DFT results

Formula	Space group	Case	experiment	Functional	Remark	Result
orthorhombic PaCoGe	Pnma, #62	-	-	r²SCAN	-	density 10.95 g/cm³; energy above competing phases -80 meV/atom; cohesive energy 5.55 eV/atom
rhombohedral CO2	R-3c, #167	-	-	r²SCAN	-	net moment 0.0 μB per atom
orthorhombic Sm2LuO4I	Cmcm, #63	-	-	GGA-PBE	-	density 7.39 g/cm³; energy above competing phases 41 meV/atom
tetragonal YbSbO4	I41md, #109	-	-	the free ion's multiplets	-	free f ion's effective moment at 300 K 4.5 μB
Lu2Cu2Se3S	P21	-	-	r²SCAN+D4	-	volume 19 Å³ per atom
orthorhombic Co2Si5O12	I222, #23	-	-	r²SCAN+U	-	energy of formation -2.7 eV per atom
Na4Fe2O5	P-1	-	-	HSE06	-	band gap by HSE06 3.72 eV
tetragonal U4CrSi3	I4/mcm, #140	spin polarization neglected	-	r²SCAN	-	energy of formation -0.2 eV per atom
tetragonal Sc2CuGa8	P4/mmm, #123	-	-	r²SCAN	-	volume 17 Å³ per atom
rhombohedral K3W2Cl9	R3, #146	-	K3W2Cl9 (P63/m): formation enthalpy -2355 kJ/mol (298 K, combustion and solution calorimetry)	r²SCAN+U	-	energy of formation -1.6 eV per atom
cubic Mg2IrH7	Fm-3m, #225	-	-	GGA-PBE	-	volume 7 Å³ per atom
monoclinic VTcCl6	P2/m, #10	-	-	r²SCAN+U+rVV10	-	energy of formation -1.2 eV per atom
cubanite (CuFe2S3)	-	-	ordered moment 3.2 μB (for Fe, roughly)	r²SCAN	-	largest atomic moment 3.24 μB; magnetisation 0.00 T; lead of parallel spins over the best other order -380 meV per magnetic atom
La2LuFeO6	Cmc21	-	-	r²SCAN	the magnetic order is undecided	net moment 0.5 μB per atom
rhombohedral PbSnF6	R-3, #148	-	-	optB86b-vdW	-	calculated band gap 5.0 eV
BiOF	P4/nmm	-	-	GGA-PBE	-	volume 18 Å³ per atom
tetragonal Sn2GeO6	P42/mnm, #136	-	-	r²SCAN	-	net moment 0.0 μB per atom
tetragonal LuHfAs2	P-4m2, #115	spin polarization neglected	-	r²SCAN	-	bulk modulus 71 GPa
tetragonal Cs2SrGe4	I-4, #82	-	-	r²SCAN	-	calculated least direct gap 1.61 eV
P8O17	P1	-	-	r²SCAN+D4	-	volume 14 Å³ per atom
orthorhombic K5Mo3Re8O31	Amm2, #38	-	-	r²SCAN	-	density 7.10 g/cm³; energy above competing phases 58 meV/atom; cohesive energy 5.53 eV/atom; states at Fermi level 0.25 per eV per atom
rhombohedral Lu2Rh3Ge	R-3m, #166	-	-	r²SCAN	-	energy of formation -1.0 eV per atom
orthorhombic RbPuO4	Pmmm, #47	-	-	r²SCAN	-	volume 18 Å³ per atom
monoclinic TlZr2O5F	Cm, #8	-	-	r²SCANh	-	calculated least direct gap 4.28 eV; density 7.42 g/cm³; energy above competing phases 88 meV/atom
monoclinic Li3AuO3	C2/m, #12	-	-	HSE06	-	energy of formation -1.4 eV per atom
LuBi3O6	R3	-	-	r²SCAN+rVV10	-	volume 15 Å³ per atom
CaCu2F8	I422	-	-	HSE06	-	calculated least direct gap 4.00 eV
orthorhombic LiMgF3	Pna21, #33	-	-	r²SCAN	-	net moment 0.0 μB per atom
Ca2Ni3	P-3m1	-	-	r²SCAN	-	volume 22 Å³ per atom
PbSnS2	Pmc21	-	-	r²SCAN	-	net moment 0.0 μB per atom
Sm3Bi2Te3	P63/mcm	-	-	GGA-PBE	-	energy of formation -1.0 eV per atom
monoclinic Tl3Fe2Br2Cl7	Cm, #8	-	-	r²SCAN+U+rVV10	-	volume 26 Å³ per atom